Simulation summary

According to r2SCAN, GeSi₃W₂ in #38 (remark: doubtful) has an average DOS within approximately ±0.2 eV of the Fermi level of 0.082 states/eV per atom.
According to PBEsol, the (11-20) surface of PdAg3 in P-6m2 (4.2 Å film) has an average DOS within approximately ±0.2 eV of the Fermi level of 0.436 states/eV per atom.
At the PBE level, the (311) antifluorite lithium telluride surface in #225 (11.8-Å-thick slab) shows a calculated band gap of 2.3 eV.
According to PBE, the (100) AlGeNa surface in #129 (6.3-Å-thick slab) has an average distance from each atom to its closest neighbor of 2.764 Å, a height difference between the highest and lowest nuclei in the film of 4.580 Å and a separation of the closest pair of atoms of 2.517 Å.
At the SCAN level, Al₄As₂GaInP₄ in #5 shows a hole effective mass (harmonic mean over directions) of 0.286 m_e.
At the PBE level, W2NiCuAl4 in P4/mmm shows an average DOS within approximately ±0.4 eV of the Fermi level of 0.761 states/eV per atom.
According to PBE, the (112̄0) As₃Ga₄P surface in #160 (10.1-Å-thick slab) has an electron affinity χ of 4.1 eV.
At the HSE06@PBE level, the (11-20) surface of InAlSb2 in R3m (9.1 Å film) shows an IP of 5.0 eV.
According to PBE, the (112̄0) Al₂CdHfO₆ surface in #164 (5.1-Å-thick slab) has an electron affinity χ of 3.3 eV.
According to PBE+D3(BJ), the (112̄0) Hg₂SeTe surface in #156 (11.2-Å-thick slab) has an IP of 5.0 eV.
According to PET-MAD-S 1.6+D3(BJ) (machine-learned potential), S-site I in GeSSe in #156 (1 out of 9) has an energy of substitution of 0.0 eV.
At the PBEsol level, the (010) Ag₂BaHfO₄ surface in #12 (8.5-Å-thick slab) shows an electron affinity χ of 2.6 eV.
At the PBE level, ilmenite-type calcium tin oxide shows a formation energy per atom of -2.3 eV/atom.
According to PBEsol, the (001) Pt₄Ru surface in #71 (13.8-Å-thick slab) has an average distance from each atom to its closest neighbor of 2.669 Å, a height difference between the highest and lowest nuclei in the film of 12.13 Å and a separation of the closest pair of atoms of 2.629 Å.
According to PBE+D3(BJ), a film with its surfaces parallel to the (110) planes of gallium(III) phosphide (GaP) (thickness ~10 Å, N replacing the outermost P atoms) has an IP of 4.9 eV.
According to PBEsol, neutral antisite Ti on the Zr sublattice in C₄TiZr₃ in #221 (32 atoms per supercell) has an average DOS within approximately ±0.4 eV of the Fermi level of 0.166 states/eV per atom.
According to PBE, the (001) NaCl-type lutetium bismuthide surface (15.5-Å-thick slab) has an E_vac − E_F of 4.0 eV.
According to r2SCAN, Al₄GaP₅ in #44 has a formation energy per atom of -0.7 eV/atom.
At the PBEsol level, the (112̄0) surface of calcium zirconium oxide (CaZrO₃) in #156 (3.5-Å-thick slab) shows an IP of 5.5 eV.
According to PBEsol, AlGeHSr in #156 has an a of 4.232 Å, a lattice parameter c of 4.840 Å, a theoretical density of 4.164 g/cm³, an average distance from each atom to its closest neighbor of 2.122 Å and a separation of the closest pair of atoms of 1.756 Å. In experiments on AlGeHSr (P3m1), a = 4.244 Å (powder diffraction).
According to PBEsol+D3, the (111) vacancy-ordered double perovskite cesium hexachlorotellurate surface (18.1-Å-thick slab) (remark: doubtful: it includes the strain energy of another functional's geometry) has a γ_surf of 0.2 J/m2.
At the MACE-MPA-0+D3(BJ) (machine-learned potential) level, a neutral Se monovacancy (site 1 of 2) in gallium(II) selenide (GaSe) in #187 (in the gallium-rich limit, using a cell of 32 atoms) shows a defect formation energy of 1.7 eV.
According to PBE+D3(BJ)+SOC, In₈S₃Se₃Te₂ in #156 has a cell volume per atom of 29 Å³ per atom.
According to PBE+D3(BJ), neutral antisite Ga on the Se sublattice in Ga₂SSe in #164 (32-site supercell, all Δμ = 0 relative to the elemental phases) has a defect formation energy of 2.9 eV.
At the PET-OMat-S (machine-learned potential) level, AlAsPdTi in #31 (remark: without LO-TO splitting) shows an ω_max(Γ) of 303 cm^-1.
At the PBEsol level, the (112̄0) IrRu surface in #166 (4.0-Å-thick slab) shows an average DOS within approximately ±0.2 eV of the Fermi level of 1.132 states/eV per atom.
At the PW91 level, the (001) gamma-lithium metaaluminate surface (4.7-Å-thick slab) shows an IP of 6.2 eV.
According to PBE, the (100) surface of Pd2GeSi in Pmn21 (7.0 Å film) has an average distance from each atom to its closest neighbor of 2.432 Å, a height difference between the highest and lowest nuclei in the film of 5.175 Å and a separation of the closest pair of atoms of 2.367 Å.
According to r2SCAN+rVV10, the (110) zincblende zinc(II) sulfide surface (3.8-Å-thick slab) has an IP of 6.3 eV. Experimentally, it has an ionisation energy of 7.5 eV ((110) face, photoemission).
According to PBEsol, the (110) rocksalt scandium mononitride surface in #225 (9.5-Å-thick slab) has an IP of 3.4 eV.
At the revPBE level, the (101̄0) AlCu surface in #166 (4.0-Å-thick slab) shows an average DOS within approximately ±0.2 eV of the Fermi level of 0.453 states/eV per atom.
According to PBE, the (100) surface of hafnium titanate (HfTiO₄) in #113 (4.7-Å-thick slab) has an electron affinity χ of 4.1 eV.